DFT results

## ordered In$_{0.125}$Ga$_{0.5}$Al$_{0.375}$As (Pm), Hg dopant on an Al site ($\mathrm{Hg_{Al}}$) (site 1 of 3), 1 in 6
LAK results
calculated largest spacing between adjacent energy levels near the Fermi level: 0.958 eV
calculated gap between the highest occupied and lowest unoccupied levels: 0.000 eV

## K$_{2}$ZnTe$_{2}$ (C2/c), neutral K monovacancy ($\mathrm{V_{K}}$), 30-atom cell
r²SCAN+D4+SOC results
calculated largest spacing between adjacent energy levels near the Fermi level: 2.215 eV
calculated gap between the highest occupied and lowest unoccupied levels: 0.000 eV
measured: undoped K2ZnTe2 (Ibam): band gap 3.0 eV (powder, optical)

## Sc$_{2}$Te$_{3}$ (scandium sesquitelluride) (P-1), Bi dopant on a Te site ($\mathrm{Bi_{Te}}$) (site 1 of 6), 1 in 24
HSE06 results
remark: doubtful: the k-mesh, or the interpolation on it, may be too coarse
calculated largest spacing between adjacent energy levels near the Fermi level: 0.526 eV

## GaPOS$_{3}$ (P1), Cl dopant on an O site ($\mathrm{Cl_{O}}$), 16.7% Cl
PBEsol results
remark: doubtful
calculated largest spacing between adjacent energy levels near the Fermi level: 1.295 eV

## Li2HgSiSe4 (I-42m), neutral Se vacancy, 32-atom cell
r²SCAN+rVV10 results
calculated largest spacing between adjacent energy levels near the Fermi level: 1.418 eV
calculated gap between the highest occupied and lowest unoccupied levels: 1.418 eV

## KTlPb$_{2}$Br$_{6}$ (R3), S dopant on a Br site ($\mathrm{S_{Br}}$) (site 1 of 2), 1 in 18
HSE12s results
calculated largest spacing between adjacent energy levels near the Fermi level: 2.021 eV
calculated gap between the highest occupied and lowest unoccupied levels: 0.893 eV
M$_{tot}$ per cell: 1 μB
largest on-site spin moment: 0.427 μB

## stannite copper zinc tin selenide, Ru dopant on a Cu site ($\mathrm{Ru_{Cu}}$), 1 in 8
HSE06 results
calculated largest spacing between adjacent energy levels near the Fermi level: 0.211 eV
calculated gap between the highest occupied and lowest unoccupied levels: 0.211 eV
M$_{tot}$ per cell: 3 μB
largest on-site spin moment: 2.033 μB
measured: undoped Cu2ZnSnSe4 (kesterite): band gap 1.0 eV (direct)

## Ge$_{3}$S$_{2}$Se (P2$_{1}$/m)
HSE06 results
calculated largest spacing between adjacent energy levels near the Fermi level: 0.897 eV
calculated gap between the highest occupied and lowest unoccupied levels: 0.897 eV

## Mg$_{3}$HgZn$_{2}$Te$_{6}$ (P3m1), Tl dopant on a Hg site ($\mathrm{Tl_{Hg}}$), 1 in 4
HSE06 results
remark: doubtful
calculated largest spacing between adjacent energy levels near the Fermi level: 0.460 eV
M$_{tot}$ per cell: 0.500 μB
largest on-site spin moment: 0.100 μB

## LiNi$_{2}$IO$_{6}$ (R3)
r2SCAN results
calculated largest spacing between adjacent energy levels near the Fermi level: 1.820 eV
calculated gap between the highest occupied and lowest unoccupied levels: 1.820 eV

## Ca$_{2}$PbI$_{6}$ (P-31m)
HSE06+SOC results
calculated largest spacing between adjacent energy levels near the Fermi level: 3.572 eV
calculated gap between the highest occupied and lowest unoccupied levels: 3.572 eV

## Ag$_{2}$HgSiS$_{2}$Se$_{2}$ (C2), O dopant on a S site ($\mathrm{O_{S}}$), 1 in 8
HSE06 results
calculated largest spacing between adjacent energy levels near the Fermi level: 1.192 eV
calculated gap between the highest occupied and lowest unoccupied levels: 1.192 eV

## Zn$_{2}$SnSe$_{4}$ (I-42m), Ti dopant on a Sn site ($\mathrm{Ti_{Sn}}$), 1 in 5
vdW-DF2 results
calculated largest spacing between adjacent energy levels near the Fermi level: 1.190 eV
calculated gap between the highest occupied and lowest unoccupied levels: 1.190 eV

## ordered Ga$_{0.125}$Al$_{0.875}$As$_{0.5}$Sb$_{0.5}$ (R3m), neutral Ga-on-Al antisite ($\mathrm{Ga_{Al}}$) (site 3 of 7), 48-atom cell
HSE06 results
calculated largest spacing between adjacent energy levels near the Fermi level: 1.122 eV
calculated gap between the highest occupied and lowest unoccupied levels: 1.122 eV

## ordered In$_{0.875}$Ga$_{0.125}$As (I-4m2)
HSE06 results
calculated largest spacing between adjacent energy levels near the Fermi level: 0.374 eV
calculated gap between the highest occupied and lowest unoccupied levels: 0.374 eV

## SrCa$_{2}$WN$_{4}$ (Pmn2$_{1}$), Ba dopant on a Sr site ($\mathrm{Ba_{Sr}}$), 1 in 4
HSE06 results
calculated largest spacing between adjacent energy levels near the Fermi level: 3.694 eV
calculated gap between the highest occupied and lowest unoccupied levels: 3.694 eV

## Cd$_{3}$SeTe$_{2}$ (P-4m2)
r²SCAN+SOC results
calculated largest spacing between adjacent energy levels near the Fermi level: 0.741 eV
calculated gap between the highest occupied and lowest unoccupied levels: 0.741 eV

## Cu$_{2}$CdSiS$_{4}$ (Pmn2$_{1}$)
vdW-DF3-opt2 results
calculated largest spacing between adjacent energy levels near the Fermi level: 0.944 eV
calculated gap between the highest occupied and lowest unoccupied levels: 0.944 eV
measured: band gap 2.45 eV (wurtz-stannite, 300 K, indirect)

## In$_{2}$GaAl$_{3}$Sb$_{6}$ (P3m1)
HSE06 results
calculated largest spacing between adjacent energy levels near the Fermi level: 0.688 eV
calculated gap between the highest occupied and lowest unoccupied levels: 0.688 eV

## delta-strontium metasilicate, Sn dopant on a Si site ($\mathrm{Sn_{Si}}$) (site 3 of 3), 1 in 6
PBEsol results
calculated largest spacing between adjacent energy levels near the Fermi level: 3.159 eV
calculated gap between the highest occupied and lowest unoccupied levels: 3.159 eV

## CdC2O4 (P21/c)
HSE06 results
calculated largest spacing between adjacent energy levels near the Fermi level: 5.238 eV
calculated gap between the highest occupied and lowest unoccupied levels: 5.238 eV

## Mg2Cd3SSe4 (Imm2)
r²SCAN+D3(BJ)-ATM results
calculated largest spacing between adjacent energy levels near the Fermi level: 1.844 eV
calculated gap between the highest occupied and lowest unoccupied levels: 1.844 eV

## ordered GaP$_{0.25}$As$_{0.625}$Sb$_{0.125}$ (Pm), Si dopant on a Ga site ($\mathrm{Si_{Ga}}$) (site 5 of 8), 1 in 16
HSE06 results
calculated largest spacing between adjacent energy levels near the Fermi level: 0.533 eV
calculated gap between the highest occupied and lowest unoccupied levels: 0.000 eV

## In8Se7S (P3m1), neutral F interstitial, 48-atom cell
r²SCAN+D4 results
remark: doubtful: the moment doesn't fit the electron count, so bands are partly filled on this k-mesh
calculated largest spacing between adjacent energy levels near the Fermi level: 0.634 eV
calculated gap between the highest occupied and lowest unoccupied levels: 0.000 eV

## Cd4STe3 (Pmm2)
HSE06 results
calculated largest spacing between adjacent energy levels near the Fermi level: 1.354 eV
calculated gap between the highest occupied and lowest unoccupied levels: 1.354 eV

## SbPbF$_{7}$ (P-1)
r²SCAN+rVV10 results
calculated largest spacing between adjacent energy levels near the Fermi level: 4.586 eV
calculated gap between the highest occupied and lowest unoccupied levels: 4.586 eV

## monoclinic disilver carbonate, Sb dopant on an Ag site ($\mathrm{Sb_{Ag}}$), 1 in 12
TASK results
calculated largest spacing between adjacent energy levels near the Fermi level: 1.049 eV
calculated gap between the highest occupied and lowest unoccupied levels: 1.049 eV
measured: undoped Ag2CO3 (monoclinic, P21/m): band gap 2.5 eV

## Sc7InN8 (P4/mmm)
HSE06 results
calculated largest spacing between adjacent energy levels near the Fermi level: 1.058 eV
calculated gap between the highest occupied and lowest unoccupied levels: 1.058 eV

## ZrTiGe2O8 (Cm), neutral Ti-on-Ge antisite (5-fold site), 36-atom cell
HSE06 results
calculated largest spacing between adjacent energy levels near the Fermi level: 4.691 eV
calculated gap between the highest occupied and lowest unoccupied levels: 4.691 eV

## SrBi$_{2}$Al$_{2}$O$_{7}$ (R32), Si dopant on a Bi site ($\mathrm{Si_{Bi}}$), 1 in 8
PBEsol results
remark: doubtful
calculated largest spacing between adjacent energy levels near the Fermi level: 1.799 eV

## Sr2OTe (P4/nmm), Bi substituting for Te, 1 in 8
r²SCAN+rVV10 results
calculated largest spacing between adjacent energy levels near the Fermi level: 1.315 eV
calculated gap between the highest occupied and lowest unoccupied levels: 0.292 eV

## HfS2Br2, Te substituting for S (site 2 of 2) in a sheet, 1 in 12
HSE06 results
calculated largest spacing between adjacent energy levels near the Fermi level: 2.463 eV
calculated gap between the highest occupied and lowest unoccupied levels: 2.463 eV